Calculated properties

HSE06 gives orthorhombic Mg2MnO4 [Cmmm, #65] an ion-clamped dielectric constant of 3.97, a refractive index n of 1.99, a birefringence Δn of 0.517, a sub-gap reflectivity R of 0.110 and an electronic polarizability of 8.55 Å³ per formula unit.
r2SCAN gives antifluorite Mg2Sn [Fm-3m] an ion-clamped dielectric constant of 15.2, an ionic contribution to the dielectric constant of 6.94, a refractive index n of 3.90, a birefringence Δn of 0.000, a sub-gap reflectivity R of 0.350 and an electronic polarizability of 15.2 Å³ per formula unit. As measured, Mg2Sn (Fm-3m) has an electronic permittivity of 16.4 (near-infrared refractive index) and a refractive index of 3.94.
HSE06 gives triclinic Ba2Co(AsO4)2 [P-1, #2] an ion-clamped dielectric constant of 2.90, a refractive index n of 1.70, a birefringence Δn of 0.076, a sub-gap reflectivity R of 0.068 and an electronic polarizability of 19.8 Å³ per formula unit.
HSE06 gives tetragonal RuBi4I2 [I4/m, #87] an ion-clamped dielectric constant of 10.8, a refractive index n of 3.28, a birefringence Δn of 0.032, a sub-gap reflectivity R of 0.284 and an electronic polarizability of 43.8 Å³ per formula unit.
HSE06 gives orthorhombic Ca2Cu3O5 [Immm, #71] an ion-clamped dielectric constant of 4.99, a refractive index n of 2.23, a birefringence Δn of 0.370, a sub-gap reflectivity R of 0.146 and an electronic polarizability of 15.3 Å³ per formula unit.
r2SCAN predicts that rhombohedral RbTmO2 [R-3m, #166] has an ion-clamped dielectric constant of 3.44, an ionic contribution to the dielectric constant of 10.4, a refractive index n of 1.85, a birefringence Δn of 0.087, a sub-gap reflectivity R of 0.090 and an electronic polarizability of 7.00 Å³ per formula unit.
r2SCAN and HSE06 gives M'-EuTaO4 an ion-clamped dielectric constant of 4.24, an ionic contribution to the dielectric constant of 11.9, a refractive index n of 2.06, a birefringence Δn of 0.107, a sub-gap reflectivity R of 0.120 and an electronic polarizability of 9.45 Å³ per formula unit.
r2SCAN gives rhombohedral Rh2S3 [R-3c, #167] an ion-clamped dielectric constant of 20.2, an ionic contribution to the dielectric constant of 0.91, a refractive index n of 4.49, a birefringence Δn of 0.125, a sub-gap reflectivity R of 0.404 and an electronic polarizability of 16.9 Å³ per formula unit.